formula	space group	case	theory	remark	result
TmB12C2	Imma	(010) surface	r2SCAN	-	surface energy σ 2.11 J m⁻²
rhombohedral NaIO3	R3c	-	r2SCAN	-	K0 37 GPa
orthorhombic chromium manganese aluminum boride CrMn3Al2B4	Pmm2	double counting: fixed, bands: pbesol, kelvin: 600	PBEsol+DMFT at 600 K with a fixed double counting, paramagnetic	-	PM-state E_gap (DMFT) 0.0 eV; DMFT mass enhancement 1/Z 1.89; Sommerfeld coefficient γ per formula unit from DMFT 40.9 mJ/(mol K²); DMFT long-time local moment along one axis in the paramagnetic state, maximum over sites 0.80 μ_B; largest unscreened (instantaneous) local moment along one axis within DMFT 2.04 μ_B
orthorhombic calcium zirconium selenide CaZrSe3	Pnma	-	r2SCAN	-	atomic volume 25.3 Å3/atom
monoclinic lanthanum vanadium antimonide LaV3Sb4	Cm	double counting: fixed, bands: pbesol, kelvin: 600	PBEsol+DMFT at 600 K with a fixed double counting	-	spectral weight on magnetic ions normalised to the total at the poorer edge of the DMFT energy gap, assigned 0 if there is no gap or a broad band sets it 0.00 %
orthorhombic rubidium samarium antimonide Rb3SmSb2	Ibam	-	the Hubbard-I limit (on PBEsol, with multiplets scaled to measurement)	-	valence of the f ion in the Hubbard-I limit 3; VB → f electron transfer energy in the Hubbard-I limit 1.3 eV
Ba3Mn2Sc2Si2O5	I4/mmm	-	r2SCAN	-	theoretical density 4.95 g/cm3; cohesive energy Ec 5.49 eV atom⁻¹; electronic density of states at the Fermi level N(EF) 0.24 per eV per atom
orthorhombic zinc vanadium nitride ZnVN2	Pna21	-	r2SCAN	-	K0 177 GPa
monoclinic aluminum rhodium zirconium oxide AlRhZrO5	P21/c	-	r2SCAN	-	atomic volume 10.4 Å3/atom
perovskite CaTcO3	-	-	r2SCAN	-	theoretical band-gap energy 1.36 eV
cubic copper aluminum sulfide CuAl2S4	Fd-3m	-	r2SCAN	-	shear modulus G 34 GPa; elastic modulus (E) 91 GPa
Fe3Co3Zn2	Amm2	-	r2SCAN	-	net magnetization 1.66 μB per atom
monoclinic chromium iridium selenide Cr2IrSe5	C2/m	-	r²SCAN+rVV10	-	atomic volume 19.9 Å3/atom
rhombohedral zinc indium oxide Zn3In2O4	R3m	-	r2SCAN	-	E_form -1.35 eV atom⁻¹
(111) tetragonal lanthanum titanium nitride LaTiN2 surface	P4/nmm	-	PBEsol	-	work function Φ 2.81 eV
triclinic Li3MoO4(OH)	P-1	-	r2SCAN	-	net magnetization 0.00 μB per atom
orthorhombic GeRu2O6	Cmmm	-	r2SCAN	-	E_form -1.36 eV atom⁻¹
orthorhombic vanadium chromium carbide VCr2C2	Cmcm	-	r2SCAN	-	net magnetization 0.00 μB per atom
tetragonal vanadium oxide V4O5	I4/m	-	HSE06	-	atomic volume 10.0 Å3/atom
cubic manganese aluminum carbide Mn3Al2C	P4132	-	PBEsol	-	largest atomic magnetic moment 1.49 μ_B; magnetisation μ0M 0.87 T; magnitude of the spin polarisation P at the Fermi energy 14 %; energy by which FM order is favored over the best competing order 47 meV per magnetic atom
rhombohedral K4CdSbP	R3m	-	HSE06	-	theoretical minimum direct band gap 1.37 eV; bandgap calculated with spin–orbit coupling (SOC) 1.22 eV
monoclinic titanium vanadium sulfide TiV2S7	P21/m	-	r²SCAN+rVV10	the magnetic order is undecided	largest atomic magnetic moment 1.17 μ_B; magnetisation μ0M 0.13 T; magnitude of the spin polarisation P at the Fermi energy 96 %; energy by which FM order is favored over the best competing order 1 meV per magnetic atom
GdHBr	R-3m	-	r²SCAN+rVV10	-	shear modulus G 16 GPa; elastic modulus (E) 40 GPa
cubic copper gold telluride Cu3AuTe2	I4132	-	HSE06	-	theoretical minimum direct band gap 0.37 eV